Computed values

| Compound | Space group | Case | measured | Theory | Result |
|---|---|---|---|---|---|
| TiS₃ | #63 | (010) plane strained biaxially by +1.5% | unstrained TiS3 (P21/m): band gap 1.3 eV | HSEsol | calculated smallest direct gap 0.998 eV |
| rock-salt LiF | - | - | band gap 13.6 eV (direct, at zone centre) | WC | calculated smallest direct gap 9.087 eV |
| Zr₂HfGeC₄ | #156 | - | - | hybrid DFT (HSE06) | calculated smallest direct gap 1.688 eV |
| SeOF2 | Pca21 | at 2 GPa | - | r2SCAN+D4 | calculated smallest direct gap 4.284 eV |
| K2CaH3F | Immm | +1% biaxial strain in the (001) plane | - | DD-r2SCANH | calculated smallest direct gap 6.505 eV |
| ZnSr₂O₃ | #71 | lattice parameters set to Ca₂ZnO₃ values | - | GW (G₀W₀@r2SCAN) | calculated smallest direct gap 5.186 eV |
| Li₂NaRbS₂ | #99 | - | - | HSE12 | calculated smallest direct gap 3.680 eV |
| InLiS₂ | #166 | - | InLiS2 (Pna21): band gap 3.57 eV (298 K) | hybrid DFT (HSE06) | calculated smallest direct gap 2.885 eV |
| Ge₃Si₆C | #8 | - | - | DFT (r2SCAN) | calculated smallest direct gap 0.559 eV |
| V₂Mg₃O₈ | #64 | (100) plane strained biaxially by +0.5% | unstrained V2Mg3O8 (Cmce): optical gap 3.85 eV (fundamental absorption boundary, optical absorption) | DFT (LDA) | calculated smallest direct gap 3.294 eV |
| V₂Mg₂O₇ | #12 | (100) plane strained biaxially by -0.5% | - | revM11 | calculated smallest direct gap 9.863 eV |
| TaLaBa₂O₆ | #148 | - | - | ωB97X | calculated smallest direct gap 10.40 eV |
| Mg₃SeTe₂ | #119 | - | - | DFT (LDA) | calculated smallest direct gap 1.986 eV |
| In₂CdO₄ | #111 | - | - | hybrid DFT (HSE06) | calculated smallest direct gap 2.169 eV |
| KIn4I5 | I4/m | - | - | hybrid DFT (HSE06) | calculated smallest direct gap 2.240 eV; hole mass (harmonic mean over directions) 0.469 m_e |
| Se | #148 | - | Se (P3221): smallest direct gap 1.95 eV (at an unstated temperature) | r2SCANh | calculated smallest direct gap 2.267 eV |
| Cd₄MgTe₅ | #160 | uniaxially strained by +2.25% along [1-100] | - | HSEsol+SOC | calculated smallest direct gap 1.247 eV |
| Pb2InNbO6 | Fm-3m | - | - | hybrid DFT (HSE06) | calculated smallest direct gap 3.722 eV |
| LaK₂RbBr₆ | #146 | (0001) plane strained biaxially by -1% | - | N12-SX | calculated smallest direct gap 5.934 eV |
| Cu2Al2SeSTe2 | C2 | +3% uniaxial strain along [010], other dimensions held | - | mBJ | calculated smallest direct gap 1.423 eV |
| PbTe | #194 | - | PbTe (rocksalt, Fm-3m): smallest direct gap 0.32 eV (300 K, direct) | DFT-PBEsol | calculated smallest direct gap 1.028 eV |
| GeSi₃ | #122 | - | - | HISS+SOC | calculated smallest direct gap 1.426 eV |
| AlBAs2 | P-4m2 | - | - | hybrid DFT (HSE06) | calculated smallest direct gap 1.444 eV |
| PbLi₂GeS₃Se | #8 | (010) plane strained biaxially by -2% | - | HISS | calculated smallest direct gap 3.153 eV |